DFT results

BeWO₄ [I4₁/amd, #141] by r²SCAN+U → ΔE_f -2.39 eV per atom
CaBi₂ [Cmcm, #63] by rev-vdW-DF2 → ΔE_f -0.59 eV per atom
Pd₇S₈ [P4̄, #81] by r2SCAN → ΔE_f -0.32 eV per atom
BaZn(O₂)₂ [F222, #22] by HSE06 → ΔE_f -1.24 eV per atom
NaSbTe2 [R-3m] by r²SCAN+rVV10 → ΔE_f -0.54 eV per atom
LiScIrSb [F4̄3m, #216] by r2SCAN → ΔE_f -0.88 eV per atom
Li₃GeAs₃Te₇ [P1, #1] by r2SCAN → ΔE_f -0.36 eV per atom
O3-LiTiS₂ by r2SCAN → ΔE_f -1.63 eV per atom
MgTiSb2O8 [Cmm2] by r2SCAN → ΔE_f -2.27 eV per atom
rutile (TiO₂) by r²SCANh → ΔE_f -3.35 eV per atom [experiment: formation enthalpy -943.9 kJ/mol (298 K, CODATA review of thermochemical data)]
BiNbO₂(SeO₃)₂ [Aem2, #39] by r²SCAN+rVV10 → ΔE_f -1.59 eV per atom
MgGa₂SnP₄ [I4̄, #82] by r2SCAN → ΔE_f -0.45 eV per atom
Bi₂Sn₂Te₂S₃ [P3̄m1, #164] by HSE06+D3 → ΔE_f -0.37 eV per atom
AlSbO₄ [Cmmm, #65] by HSE06 → ΔE_f -2.14 eV per atom
CdSiTe₃ [P3̄1m, #162] by r²SCAN+D4 → ΔE_f -0.17 eV per atom
LiAlSnS₄ [I4̄, #82] by r²SCAN+rVV10 → ΔE_f -1.02 eV per atom